When the (10-12) surface of ScZr2N3 (P-3m1) (ending in ScZr2N3 over ScZr2N3) is calculated with r2SCAN, the workfunction is 2.02 eV.
We ran r2SCAN on a neutral As-site vacancy (V_As) in Zn2Si2As3P (C2) (4c site (0.25, 0.76, 0.26), under As-rich conditions) and found that its formation energy of the unrelaxed defect is 3.57 eV and its change in total magnetic moment is 1 μB.
When the (001) facet of magnesium tin germanide (Mg6Sn2Ge) (Immm) (outermost layer a half-occupied layer of Mg2Ge, subsurface Mg2Sn, from the bulk band edges) is calculated with HSE06, the electron affinity (EA) is 3.26 eV.
We ran r2SCAN on an AlPO4·2H2O(10-1) slab (P21/c) (outermost layer H (out of OH), subsurface O (out of AlPO3H), H, O (out of OH), H (out of OH), O, AlPO2H (out of AlPO3H), OH, O (out of OH) and AlPO3H) and found that its perpendicular relaxation of the outermost hydrogen atoms away from the slab's central plane is -0.54 Å.
When a pair made of interstitial H and Y on the Ge site (H_i–Y_Ge) in quartz-type germanium dioxide is calculated with HSE06 (remark: the host may rearrange around Y_Ge–H_i(+2); Y_Ge can rearrange into a lower defect; the host may rearrange around Y_Ge(+1)), the E_bind for Y_Ge• + H_i• -> (Y_Ge–H_i)•• (> 0 is attractive) is 0.68 eV.
We ran r2SCAN with HSE06 band edges on Cl on the O site (Cl_O) in strontium peroxide (C2/c) and found that its N_unpaired (q = +1) is 0.00, its N_unpaired (q = 0) is 1 and its N_unpaired (q = -1) is 0.00.
When the (20-1) surface of Sc2Cu2Zn3 (C2/m) (ending in half a plane of Sc over Sc and, on the other side, ending in half a plane of Sc over Zn) is calculated with r2SCAN, the average surface formation energy is 1.53 J m⁻² and the mean direction-averaged surface stress (tensile positive) is 1.1 N/m.
When a random alloy of Mg0.714Zn0.286V2O6 (C2/m) is calculated with r2SCAN, the average Mg–O nearest-neighbor distance is 2.13 Å and the average Zn–O nearest-neighbor distance is 2.13 Å.
We ran r2SCAN with HSE06 band edges on N on the O site (N_O) in K2Ge(IO3)6 (R-3) (Wyckoff site 18f, x = 0.08, y = 0.16, z = 0.1) and found that its zero-phonon line energy E_ZPL for capture of an electron by the defect with charge 0 is 2.70 eV, its Franck–Condon relaxation energy on electron trapping by the 0 charge state is 1.23 eV, its average phonon energy for electron capture in charge state 0 is 48 meV, its lower limit on the Huang–Rhys factor for electron capture by a center of charge 0 is 25.6, its classical barrier for nonradiative electron capture in the 0 charge state is 0.43 eV and its photoluminescence peak energy for radiative recombination of a conduction-band electron with the defect in charge state 0 is 1.46 eV.
We ran r2SCAN on the (001) facet of magnesium zinc selenide (MgZn3Se4) (I-42m) (outermost layer a half-occupied layer of Zn, subsurface 2 Se, from the bulk band edges) and found that its electron affinity (EA) is 3.69 eV.
We ran r2SCAN on hexagonal zirconium monoxide (P-62m) and found that its volume per atom is 12.9 Å³ per atom. Measurements on ZrO (Fm-3m) find a volume of 12.33 Å³/atom (diffraction).
We ran r2SCAN+rVV10 with HSE06 band edges on interstitial Cu (Cu_i) in actinium chloride (P63/m) (in the growth limit that most favours this defect) (remark: further charges may be stable) and found that its formation energy (E_F = E_g/2) is 1.27 eV.